K2NiF4-type Ba₂ZrO₄; rigid-ion Morse (force field) (remark: without LO-TO splitting); highest zone-center phonon: 850 cm-1
intermetallic Mg₆LaZr (space group #123); PBEsol (remark: without LO-TO splitting); highest zone-center phonon: 264 cm-1
La₃As₂P (space group #164); HSEsol (remark: without LO-TO splitting); highest zone-center phonon: 257 cm-1
Cs₄Zn₂SnSi (cesium zinc tin silicide) (space group #38); PET-OMat-S (machine-learned potential) (remark: without LO-TO splitting); highest zone-center phonon: 313 cm-1
Ba2La2O5 (space group C2/m), on the lattice of Ba2Y2O5; r2SCAN (remark: without LO-TO splitting); highest zone-center phonon: 556 cm-1
Ag₂MgZnAs₂ (silver magnesium zinc arsenide) (space group #115); HSE06 (remark: without LO-TO splitting); highest zone-center phonon: 236 cm-1
CaMgSi₂N₄ (space group #82); SevenNet-0 (machine-learned potential) (remark: without LO-TO splitting); highest zone-center phonon: 846 cm-1
Li₂Lu₂STe₃ (space group #5); MACE-MPA-0 (machine-learned potential) (remark: without LO-TO splitting); highest zone-center phonon: 294 cm-1
ZrNi2 (space group Fd-3m); PBEsol (remark: without LO-TO splitting); highest zone-center phonon: 339 cm-1
intermetallic Ca₂Mg₃Pd₂ (space group #12); r2SCAN (remark: without LO-TO splitting); highest zone-center phonon: 272 cm-1
intermetallic MnIr₂Al₃ (space group #123); PET-OMat-S (machine-learned potential) (remark: without LO-TO splitting); highest zone-center phonon: 414 cm-1
intermetallic ZrIrCuIn (space group #216); HSE03 (remark: without LO-TO splitting); highest zone-center phonon: 190 cm-1
Heusler MnCo2Ti (space group Fm-3m); r2SCAN (remark: doubtful; without LO-TO splitting); highest zone-center phonon: 260 cm-1
MgZnC₄N₄S₄ (space group #82); PBEsol (remark: without LO-TO splitting); highest zone-center phonon: 2169 cm-1
BaLaTe2 (space group R-3m), -1% biaxial strain in the (0001) plane; r2SCAN (remark: without LO-TO splitting); highest zone-center phonon: 138 cm-1
ZrW2S2Se4 (space group P-3m1); optB88-vdW (remark: without LO-TO splitting); highest zone-center phonon: 323 cm-1
Cu2Al3 (space group P-3m1), on the lattice of Ru2Al3; HSE06 (remark: without LO-TO splitting); highest zone-center phonon: 349 cm-1
Ga₃PAs₂ (space group #25); r2SCAN (remark: without LO-TO splitting); highest zone-center phonon: 366 cm-1
intermetallic GdAgGa₂Al (space group #119); r2SCAN (remark: without LO-TO splitting); highest zone-center phonon: 269 cm-1
ordered VSe₁.₅Te₀.₅ (space group #187), lattice fixed to that of Mo₂Se₃Te; HSE06+D3(BJ) (remark: without LO-TO splitting); highest zone-center phonon: 386 cm-1
LaFeGe (lanthanum iron germanide) (space group #109); PBEsol (remark: not the ground state; without LO-TO splitting); highest zone-center phonon: 256 cm-1
KLiGeCl6 (space group F-43m); r2SCAN (remark: without LO-TO splitting); highest zone-center phonon: 326 cm-1
CdO (cadmium oxide) (space group #225), (110) plane strained biaxially by -1.5%; rev-vdW-DF2 (remark: without LO-TO splitting); highest zone-center phonon: 298 cm-1 [measured: unstrained CdO (rocksalt, Fm-3m): highest zone-centre phonon 262 cm⁻¹ (infrared measurements)]
intermetallic Ti₂TaW₃ (space group #156); MACE-MPA-0 (machine-learned potential) (remark: without LO-TO splitting); highest zone-center phonon: 307 cm-1
intermetallic ZrPt₂ (space group #71), lattice fixed to that of NbPt₂; r2SCAN (remark: without LO-TO splitting); highest zone-center phonon: 209 cm-1
Hg2AsI2 (space group P-1), on the lattice of Hg2SbI2; r2SCAN+D3(BJ) (remark: without LO-TO splitting); highest zone-center phonon: 241 cm-1
HfTe2 (space group P63mc), -2% biaxial strain in the (0001) plane; r2SCAN+rVV10 (remark: without LO-TO splitting); highest zone-center phonon: 194 cm-1
Ca4ZnCuO6 (space group C2/m); SevenNet-l3i5 (machine-learned potential) (remark: without LO-TO splitting); highest zone-center phonon: 635 cm-1
SiH₃Br (space group #36), at a pressure of 1 GPa; LDA (remark: without LO-TO splitting); highest zone-center phonon: 2201 cm-1
CuInGeS4 (space group I-4), on the lattice of CuInSiS4; r2SCAN (remark: without LO-TO splitting); highest zone-center phonon: 395 cm-1
TaIrSi (tantalum iridium silicide) (space group #216); r2SCAN (remark: without LO-TO splitting); highest zone-center phonon: 286 cm-1
TiNi4Au (space group F-43m); r2SCAN (remark: without LO-TO splitting); highest zone-center phonon: 409 cm-1